Calculated properties

| Compound | Symmetry | experiment | Functional | Result |
|---|---|---|---|---|
| yellow-phase cesium tin triiodide | - | - | B3LYP | computed least direct gap 3.34 eV |
| orthorhombic indium vanadate | - | - | HSE06+D3 | formation energy -2.1 eV per atom |
| BaY2CuO5 | Pnma | a = 12.179, b = 5.659, c = 7.133 Å (diffraction, on the paper's own axes) | r²SCAN+rVV10 | lattice constant a 12.124 Å; lattice constant b 5.645 Å; lattice constant c 7.115 Å |
| europium(II,III) sulfide | I4̄3d, #220 | a = 8.537 Å (Th3P4 type) | PBE | lattice constant a 8.569 Å |
| half-Heusler titanium cobalt antimonide | - | - | HSE06 | volume 16 Å³ per atom |
| GdNO₅H₂ | P2₁, #4 | - | PBEsol | formation energy -1.6 eV per atom |
| D019 yttrium trialuminide | - | formation enthalpy -185.6 kJ/mol (Calvet calorimetry) | PET-OMat (a learned potential that was trained on PBE), at its own relaxed structure and not DFT's | formation energy -0.4 eV per atom |
| rock-salt LaN | Fm-3m | a = 5.3 Å (NaCl type) | rev-vdW-DF2 | lattice constant a 5.282 Å |